ordered In₀.₅Ga₀.₅S [R3m], two-dimensional structure, number of layers: 2 | HSE06@PBE (remark: doubtful) | ionization energy 6.77 eV
ordered In₀.₄Ga₀.₆As [C2], (100)-oriented surface, 18.5 Å thick layer | PBE+D3 | ionization energy 4.60 eV
SnGeO4 [P-421m], (100) surface, 4.6 Å film | RPBE | ionization energy 8.27 eV
AsSbCl3I3 [P3], sheet, 2 layers | LDA (remark: doubtful) | ionization energy 6.92 eV
Zn₂MgS₃, (010)-cut slab, slab thickness ca. 12 Å, Miller indices {110} in the underlying cubic lattice, Te substitution at the outermost S positions | PBE0@PBE | ionization energy 5.40 eV
zinc-blende ZnS [F-43m], (110)-oriented surface, 7.7 Å thick layer | r²SCAN | ionization energy 6.37 eV; vs expt.: ionisation energy 7.5 eV ((110) face, photoemission)
wurtzite aluminium nitride [P6₃mc], (10-10)-oriented surface, 8.1 Å thick layer | HSE06 | ionization energy 6.44 eV; vs expt.: AlN (P63mc): ionisation energy 9.5 eV (air-exposed epitaxial film, unchanged after sputter and anneal, synchrotron ARUPS)
ordered Ga₀.₂Al₀.₈As [Imm2], (100)-oriented surface, 8.0 Å thick layer | LDA | ionization energy 5.48 eV